First-principles data

cubic diamond (C), +1.2% biaxial strain parallel to (110)
functional: r2SCAN meta-GGA
E_strained − E_unstrained: 6.040 meV per atom
mean biaxial stress (tension positive): 14.47 GPa

SrAu₄In (space group No. 216)
functional: PET-OMat-S (machine-learned potential)
ΔEf: -0.45 eV/atom

SiSe2 (space group I-42d)
functional: PET-OMAD-S+D3(BJ) (machine-learned potential)
remark: doubtful: it relaxed to a cell whose proportions differ from the given one's by over 8%
volume: 23.2 A^3/atom
measured: SiSe2 (Ibam): volume = 28.25 Å³/atom (diffraction)

SnF₄ (space group No. 217)
functional: rVV10
remark: without LO-TO splitting
highest phonon wavenumber at q = 0 (without LO–TO splitting): 570 cm⁻¹

FePt₂Ni (space group No. 123), -0.75% [001] uniaxial strain
functional: DFT (PBEsol)
N(E) within ~0.2 eV of EF: 0.885 states/eV per atom
Fermi velocity averaged over the Fermi surface: 3.255 10⁵ m/s
spin polarization around the Fermi energy: -54.81 %
largest local spin magnetic moment μ_spin: 3.165 μ_B
E_strained − E_unstrained: 0.448 meV per atom
applied uniaxial stress (σ > 0 for tension): -1.449 GPa

LiTaO₂ (space group No. 194)
functional: PET-OMat-S+D3(BJ) (machine-learned potential)
bulk modulus B: 158 GPa

HfSnGe₂O₈ (space group No. 35)
functional: r2SCAN meta-GGA
lattice parameter a: 6.487 Å
b lattice parameter: 6.533 Å
unit-cell parameter c: 6.112 Å
density: 7.314 g cm⁻³
mean NN distance: 1.924 Å

CsKOsO₄ (space group No. 82)
functional: SCAN+rVV10
CBM effective mass: 3.44 m0

Y₂AgAuTe (space group No. 187)
functional: r2SCAN meta-GGA
ΔEf: -0.89 eV/atom

CrRh₅ (space group No. 65)
functional: AM05
calculated electronic band gap: 0.00 eV

Sc₃AlSi₂ (space group No. 71), +3.38% [100]/[010] shear strain
functional: DFT-LDA
softest optical mode frequency at q = 0 (negative if unstable): 148.8 cm⁻¹

ZrS2 (space group R-3m), -3% biaxial strain in the (0001) plane
functional: vdW-DF2
volume: 24.2 A^3/atom

MoVB₄ (space group No. 191)
functional: DFT (PBEsol)
calculated electronic band gap: 0.00 eV

LaSeF (space group P-6m2)
functional: DFT-LDA
volume: 20.3 A^3/atom

NaBiS₂ (space group No. 160)
functional: DFT (PBEsol)
volume: 23.9 A^3/atom

Li₄BaP₂ (space group No. 166)
functional: PET-OMAD-S (machine-learned potential)
bulk modulus B: 40 GPa

YTi₂Ga₄ (space group No. 139)
functional: PBEsol+DMFT
long-time d-shell moment in the paramagnet (maximum over sites): 0.319 μ_B
maximum equal-time d-shell moment: 1.664 μ_B
m*/m_band: 1.217

La₅AuS₈ (space group No. 82)
functional: r2SCAN meta-GGA
softest optical mode frequency at q = 0 (negative if unstable): -56.82 cm⁻¹
mean clamped-ion dielectric constant: 8.099
direction-averaged n(0): 2.846

LuAlO₃ (space group No. 74)
functional: DD-PBE0
calculated electronic band gap: 6.86 eV

CaScZn₄ (space group No. 47)
functional: DFT (PBEsol)
N(E) within ~0.2 eV of EF: 0.572 states/eV per atom

GaCl₂I (space group No. 12), at a pressure of 1.5 GPa
functional: rVV10
softest optical mode frequency at q = 0 (negative if unstable): 28.81 cm⁻¹

Li₂ClI (space group No. 122)
functional: PBE0
calculated minimum direct band gap: 6.202 eV

Ag2HgPbTe4 (space group I-42m)
functional: DFT (PBEsol)
bulk modulus B: 43 GPa

HfZrCo₂Zn (space group No. 5)
functional: r2SCAN meta-GGA
calculated electronic band gap: 0.00 eV

TeO₂ (space group No. 43), +4.5% [100]/[010] shear strain
functional: HSE06 hybrid DFT
calculated minimum direct band gap: 5.120 eV
E_strained − E_unstrained: 11.27 meV per atom
τ: 4.914 GPa
measured: unstrained TeO2 (alpha-TeO2 (paratellurite), P41212): smallest direct gap = 3.79 eV (powder, diffuse reflectance spectroscopy)

MgZn₇Si₄ (space group No. 215)
functional: HSE06 hybrid DFT
bulk modulus B: 73 GPa

Mg2WRh3 (space group P4/mmm)
functional: MACE-MPA-0 (machine-learned potential)
volume: 15.3 A^3/atom

HfZr2TiO8 (space group I-42m), -1% biaxial strain in the (001) plane
functional: DFT-LDA
calculated electronic band gap: 3.49 eV

K6Au4BrCl (space group I4/mmm)
functional: HSE06 hybrid DFT
elastic modulus C13: 7.68 GPa
elastic modulus C33: 32.78 GPa
elastic modulus C44: 6.34 GPa
Poisson's ratio from the Hill-averaged bulk and shear moduli: 0.268
longitudinal sound velocity vl (polycrystalline): 2.311 km s⁻¹
transverse elastic wave velocity in the polycrystal: 1.301 km s⁻¹

CdY₂Ag (space group No. 123), keeping the MgY₂Ag lattice
functional: r2SCAN meta-GGA
mean NN distance: 3.194 Å
mean distance between the cadmium site and the 14 closest atoms: 3.457 Å

RbKAuAs (space group No. 40), at a pressure of 3 GPa
functional: r2SCAN meta-GGA
remark: doubtful
mean clamped-ion dielectric constant: 6.789
direction-averaged n(0): 2.606

PS₂ (space group No. 12)
functional: rVV10
volume: 20.2 A^3/atom